formula & symmetry & system & method & result & measured \\
\hline
ZrV4Mo & F-43m, #216 & - & rev-vdW-DF2 & lowest zone-center optical phonon frequency (negative if imaginary) 171.7 cm⁻¹ & - \\
PtCoO2 & R-3m & - & optB88-vdW & lowest zone-center optical phonon frequency (negative if imaginary) 156.6 cm⁻¹ & - \\
Hf2SnS6 & C2/m & - & r2SCAN+D3(BJ) & cell parameter a 19.03 Å; b lattice parameter 3.633 Å; cell length c 5.923 Å; mass density 5.417 g/cm^3; average nearest-neighbor distance ⟨dNN⟩ 2.525 Å; β (conventional cell) 90.73 ° & - \\
Li3N & Pm-3m, #221 & - & MS-PBEl & cell volume per atom 14.6 Å³ per atom & Li3N (P6/mmm): volume 11.36 Å³/atom (diffraction) \\
In4GaN5 & R3m & - & HISS & computed band gap 1.40 eV & Ga0.2In0.8N (alloy, P63mc): band gap 0.98 eV (film, 10 K, photoluminescence) \\
Cs2I5Cl & R-3m & - & DFT-PBEsol & average high-frequency dielectric constant 4.830; long-wavelength index of refraction (isotropic average) 2.198 & - \\
Ni2GeO4 & Fd-3m & -2% biaxial strain in the (001) plane & DFT-HSE06 & net magnetic moment μ 0.57 μ_B/atom & - \\
Rb2AuBi & Cmcm, #63 & - & PET-OMat-S (machine-learned potential) & cell volume per atom 41.5 Å³ per atom & - \\
ordered Sr0.8Ca0.2S & I4/mmm, #139 & - & r2SCANh & computed minimum direct band gap 3.538 eV & - \\
Pd4Ge & Cmmm, #65 & - & DFT-PBEsol & formation enthalpy -0.33 eV per atom & - \\
Mg3Y2Sc & P4/mmm, #123 & - & mBEEF & formation enthalpy -0.11 eV per atom & - \\
BaGa2B2O7 & R32, #155 & - & SevenNet-l3i5 (machine-learned potential) & cell volume per atom 16.1 Å³ per atom & BaGa2B2O7 (Cmcm): volume 12.36 Å³/atom (diffraction) \\
chalcopyrite CuInSe2 & - & - & DFT-r2SCAN & cell volume per atom 24.6 Å³ per atom & volume 24.24 Å³/atom (diffraction) \\
LiCaRuGa3 & R3m, #160 & +1.5% equibiaxial strain in (0001) & HISS+SOC & cell volume per atom 17.8 Å³ per atom & - \\
ScWV4 & F-43m, #216 & - & DFT-r2SCAN & computed band gap 0.00 eV & - \\
Zr3C2P & P6_3/mmc, #194 & - & DFT-HSE06 & formation enthalpy -1.20 eV per atom & - \\